formula	space group	system	functional	remark	atomic volume [A^3/atom]	experiment
Ag3Sb	Pmmn, No. 59	(010) in-plane biaxial strain of +1%	CHGNet 0.3.0 (machine-learned potential)	-	20.0	unstrained Ag3Sb (Pmmn): volume 19.03 Å³/atom (diffraction)
ordered AlP0.75As0.25	Amm2, No. 38	+1.2% uniaxial strain parallel to [010]	PET-OMAD-S+D3(BJ) (machine-learned potential)	-	20.6	-
ordered Si1.5Ge0.5C	P3m1, No. 156	at a pressure of 8 GPa	DFT (PBEsol)	-	12.3	-
NaO10V4	C2/m, No. 12	-	PBE+U	-	13.4	-
Na2LiClBr2	P3m1	-	DFT (PBE)	-	23.8	-
γ-N4Si3	-	-	PET-OMat-S+D3(BJ) (machine-learned potential)	-	8.3	N4Si3 (P63/m): volume 10.42 Å³/atom (diffraction)
InGaN2	R3m	-	PET-OMat-S (machine-learned potential)	-	13.9	-
CN4Nb3Ti2	Immm, No. 71	-	DFT (PBEsol)	-	10.1	-
NiCu2Al3	Fmm2	-	EAM (force field)	doubtful: it relaxed to a cell whose proportions differ from the given one's by over 8%	14.8	-
ordered PtGa1.75Al0.25	Amm2, No. 38	-	WC	-	17.5	-
anti-CdCl2-type Cs2O	R-3m	+1.2% biaxial strain in the (0001) plane	r²SCAN+D3(BJ)	-	33.0	unstrained Cs2O (R-3m): volume 33.10 Å³/atom (diffraction)
Ga3LaTe4	I422, No. 97	-	DFT (r2SCAN)	-	28.3	-
B5GaN3Sb3	C2, No. 5	at a pressure of 6 GPa	PET-OMAD-S+D3(BJ) (machine-learned potential)	-	14.8	-
α-GeTe	R3m	-	PET-OMat-S (machine-learned potential)	-	28.3	GeTe (Fm-3m): volume 27.16 Å³/atom (diffraction)
NbSi8Ti2Zr	Pmm2, No. 25	-	DFT (PBEsol)	-	14.7	-
NbSe4Ti	R-3m, No. 166	-	DFT (PBEsol)	-	18.8	-
InSn5	F222, No. 22	(001) in-plane biaxial strain of +1%	DFT (PBE)	-	28.7	-
AsB6N3P2	Cm, No. 8	(001) in-plane biaxial strain of +3%	DFT (PBEsol)	-	9.3	-
Ga5As4Sb	R3m	-3% biaxial strain in the (10-10) plane	vdW-DF-C09	-	23.6	-
Co6TaTi	P4/mmm, No. 123	(100) in-plane biaxial strain of +1.5%	DFT (PBE)	-	12.1	-
Cs2SnPbCl3Br3	Pm	at 4.5 GPa	DFT (LDA)	doubtful: it relaxed to a cell whose proportions differ from the given one's by over 8%	28.6	-
ordered MgS0.5Se0.5	P3m1, No. 156	-	CHGNet 0.3.0+D3(BJ) (machine-learned potential)	-	24.0	-
rock salt CuO	-	-	rSCAN	-	9.3	CuO (C2/c): volume 10.13 Å³/atom (diffraction)
In2AlAs3	Cc	-2% biaxial strain in the (010) plane	DFT (PBEsol)	-	25.6	-